| Formula | Symmetry | Case | Functional | Remark | Result | measured |
|---|---|---|---|---|---|---|
| AlMo₅Nb₆ (001) | Immm | 13.6 Å thin film | PBEsol | - | WF 4.79 eV | - |
| ZnRh₅Fe₄ (110) | P4/mmm | 8.4 Å thin film | r2SCAN | - | magnetization M 1.79 Bohr magnetons per atom | - |
| PdTe₅ (100) | P2/m | 5.1 Å thin film | PBEsol | - | surface energy 0.34 J/m2 | - |
| Li₂NaSb | Fm3̄m | neutral vacancy on the Sb sublattice (VSb), supercell size: 32 atoms | r2SCAN | - | maximum site-projected spin moment 0.042 μB | - |
| Cu₅Ni₃ | Cmmm | - | EAM (force field) | - | volume 11.5 Å^3/atom | - |
| AlZn₂MgCa (100) | I4̄m2 | 6.3 Å thin film | r2SCAN | - | theoretical E_g 0.00 eV | - |
| CrGaF4 | C2/c | Pb substituting for Ga, 1 in 6 | r2SCAN | - | total spin moment m_s of the cell 19 μB; maximum site-projected spin moment 2.719 μB | - |
| Al₅Ag₄ | P1̄ | - | MS-B86bl | - | DOS near E_F (about ±0.2 eV) 0.289 states/eV per atom | - |
| TiSe₂ | P6₃/mmc | two-dimensional structure, 1-layer-thick film | LDA+SOC | doubtful | WF 5.58 eV | - |
| LiNbO3-type ZnGeO₃ | R3c | Zn-site Ga (GaZn), 1 of 8 replaced | vdW-DF2 | - | ΔE_sub -0.25 eV | - |
| ZnTiMg (001) | P4/nmm | 10.3 Å thin film | r2SCAN | - | WF 3.72 eV | - |
| PtRuBaO₆ | P312 | neutral native O interstitial (Oᵢ), supercell size: 27 atoms | PBEsol+DMFT | - | long-time d-shell moment in the paramagnet (maximum over sites) 1.905 μB; largest instantaneous d-electron local moment 2.359 μB | - |
| Al₆Rh₅Ru | Immm | - | r2SCAN+D3(BJ)-ATM | - | volume 13.1 Å^3/atom | - |
| Y₆Si₂SbTe₃ | P1̄ | - | optB88-vdW | - | DOS near E_F (about ±0.4 eV) 0.257 states/eV per atom | - |
| Nb₂HfSb | Cmcm | - | r2SCAN | - | theoretical E_g 0.00 eV | - |
| In3Sn | Pm-3m | neutral C interstitial, 32-atom cell, In-rich | HSE06 | doubtful: it includes the strain energy of another functional's geometry | E_form 2.94 eV | - |
| V₂In₂O₇ | C2/m | - | PBEsol | - | formation enthalpy -2.05 eV atom⁻¹ | - |
| AgNCO | P2₁/m | O-site Ge (GeO), 1 of 8 replaced | HSE06+D3(BJ) | - | theoretical widest DOS gap near the Fermi level E_F 1.132 eV; theoretical gap between the highest occupied and lowest unoccupied levels 1.081 eV; total spin moment m_s of the cell 2 μB | - |
| Y₂CF₂ | - | (112̄0)-oriented film, film thickness ~7 Å, plane indexed on the ordered lattice, Lu replacing the outermost Y atoms | optB88-vdW | - | E_vac − E_CBM 2.35 eV | - |
| OsBaF₆ | R3̄m | Ba-site Ca (CaBa), 1 of 4 replaced | AK13 | - | total spin moment m_s of the cell 8 μB; maximum site-projected spin moment 1.757 μB | - |
| CoPtNi4 | Cmmm | - | SevenNet-0 (machine-learned potential) | - | volume 11.7 Å^3/atom | - |
| NiFe₄Hf | F4̄3m | - | PBEsol | - | volume 12.3 Å^3/atom | - |
| Rb2KNbO4 | I-42m | Ba substituting for K, 1 in 4 | OFR2 | doubtful: the moment doesn't fit the electron count, so bands are partly filled on this k-mesh | theoretical widest DOS gap near the Fermi level E_F 2.853 eV; theoretical gap between the highest occupied and lowest unoccupied levels 0.000 eV | - |
| TaNbAsP | Cm | (010) surface, 8.4 Å film | HSE06 | - | theoretical E_g 0.00 eV | - |
| NbTi₃N | R3̄m | Nb-site vanadium, 1 of 7 replaced | LDA | doubtful: it includes the strain energy of another functional's geometry | ΔE_sub 0.25 eV | - |
| Sr2Pt3ZnGe4 | C222 | Si substituting for Ge (site 3 of 3), 1 in 12 | r2SCAN | - | DOS near E_F (about ±0.4 eV) 0.391 states/eV per atom | - |
| CdZnO2 | Cmmm | neutral O vacancy (next to 2 Cd and 2 Zn), 32-atom cell | r2SCAN | - | average outward breathing displacement of the defect's nearest neighbours -0.132 Å; maximum host-atom displacement 0.340 Å | - |
| Ge₂SeTe | P2₁/m | two-dimensional structure, 2 ML | rev-vdW-DF2 | - | E_vac − E_CBM 4.05 eV | - |
| BeZnS2 | Pmn21 | (100) surface, 10.8 Å film | PBEsol | - | ionization energy 6.26 eV | - |
| GaIn₃As₄ | P3m1 | - | HSE06 | - | theoretical widest DOS gap near the Fermi level E_F 0.355 eV; theoretical gap between the highest occupied and lowest unoccupied levels 0.355 eV | GaIn3As4 (alloy, F-43m): band gap = 0.57 eV (13 K, photoluminescence) |
| GaCo₂Ge | Fm3̄m | neutral vacancy on the Ga sublattice (VGa), 32 atoms per supercell, pure elements as reference | r2SCAN+rVV10 | doubtful | E_form 1.05 eV | - |
| V₂SrO₆ | C2/m | Sr-site Y (Y(Sr)), 1 of 6 replaced | r2SCAN | - | total spin moment m_s of the cell 1 μB; maximum site-projected spin moment 0.173 μB | - |